Calculated properties

## vysotskite (palladium monosulfide)
B3LYP results
volume: 18.2 Å³ per atom
observed: volume = 17.08 Å³/atom (diffraction)

## scheelite calcium wolframate
B3LYP results
volume: 13.6 Å³ per atom
observed: volume = 13.04 Å³/atom (298 K, diffraction)

## cobalt diphosphide (P2_1/c)
r2SCAN meta-GGA results
volume: 12.9 Å³ per atom

## calcite-type cobaltous carbonate
vdW-DF-cx results
volume: 9.1 Å³ per atom
observed: volume = 9.39 Å³/atom (diffraction)

## stannite-type copper cobalt tin sulphide
r2SCAN meta-GGA results
volume: 19.4 Å³ per atom
observed: volume = 19.63 Å³/atom (diffraction)

## cubic Laves phase HoIr2
PBE0 results
volume: 17.5 Å³ per atom
observed: volume = 17.51 Å³/atom (diffraction)

## orthorhombic SiP (Cmc21)
HSE06 hybrid DFT results
volume: 23.2 Å³ per atom
observed: volume = 20.64 Å³/atom (293 K, diffraction)

## aragonite-type lead(II) carbonate
revPBE+D3 results
remark: D3 may have made this false
volume: 14.3 Å³ per atom
observed: volume = 13.54 Å³/atom (diffraction)

## TlHgCl3 (Pnma)
LAK results
volume: 29.5 Å³ per atom

## strontianite (strontium carbonate)
HSE06 hybrid DFT results
volume: 13.1 Å³ per atom
observed: volume = 12.95 Å³/atom (diffraction)

## cubic lead difluoride
BLYP results
volume: 18.6 Å³ per atom
observed: volume = 18.02 Å³/atom (diffraction)

## osbornite (titanium(III) nitride)
B3LYP results
volume: 9.6 Å³ per atom
observed: volume = 9.51 Å³/atom (diffraction)

## vacancy-ordered double perovskite rubidium hexabromotellurate(IV)
r²SCAN+rVV10 results
volume: 34.0 Å³ per atom

## SnP2S6 (R3)
optB88-vdW results
volume: 23.0 Å³ per atom

## CuLa3O2S3 (Pnma)
r²SCAN0 results
volume: 19.3 Å³ per atom
observed: volume = 19.20 Å³/atom (diffraction)

## MnV2O4 (Fd-3m)
r²SCANh results
volume: 10.9 Å³ per atom
observed: volume = 11.04 Å³/atom (diffraction)

## tetragonal zirconium trialuminide
MACE-MPA-0 (a learned potential that was trained on PBE), at its own relaxed structure and not DFT's results
volume: 17.2 Å³ per atom
observed: volume = 17.26 Å³/atom (diffraction)

## Na2S6Sn2Zn (Fdd2)
rVV10 results
volume: 25.7 Å³ per atom
observed: volume = 25.28 Å³/atom (293 K, diffraction)

## beta-tripotassium hexafluoroaluminate (I4/m)
PET-MAD (a learned potential that was trained on r²SCAN), at its own relaxed structure and not DFT's results
volume: 15.0 Å³ per atom

## samarium orthoniobate (C2/c)
r2SCAN meta-GGA results
volume: 12.9 Å³ per atom

## orthorhombic germanium(II) selenide
DFT (PBE) results
volume: 24.6 Å³ per atom
observed: volume = 22.57 Å³/atom (diffraction)

## AsKSe2 (Cc)
r2SCAN meta-GGA results
volume: 31.9 Å³ per atom
observed: AsKSe2 (P1): volume = 30.79 Å³/atom (diffraction)

## Swarts reagent (Ama2)
r²SCANh results
volume: 16.4 Å³ per atom
observed: volume = 16.76 Å³/atom (diffraction)

## TmAu2 (I4/mmm)
r²SCAN+D4 results
volume: 19.8 Å³ per atom
observed: volume = 19.69 Å³/atom (diffraction)

## C40 tantalum disilicide (P6_422)
RPBE results
volume: 14.9 Å³ per atom
observed: volume = 14.47 Å³/atom (diffraction)

## In3Pd2 (P-3m1)
optB88-vdW results
volume: 20.6 Å³ per atom

## KInS2 (C2/c)
r²SCAN+rVV10 results
volume: 27.7 Å³ per atom
observed: volume = 27.91 Å³/atom (diffraction)

## rock-salt lead monoselenide
DFT (PBE) results
volume: 30.0 Å³ per atom
observed: volume = 28.45 Å³/atom (120 K, diffraction)

## PrLuSe3 (Cmcm)
HSE06+D3 results
volume: 25.2 Å³ per atom
observed: volume = 25.67 Å³/atom (193 K, diffraction)

## AsK3S11Ta2 (Cc)
optB86b-vdW results
volume: 24.2 Å³ per atom
observed: volume = 24.22 Å³/atom (100 K, diffraction)

## BaCuSF (P4/nmm)
r²SCANh results
volume: 19.0 Å³ per atom

## MnP-type nickel monosilicide (Pnma)
HSEsol results
volume: 11.5 Å³ per atom
observed: volume = 12.15 Å³/atom (diffraction)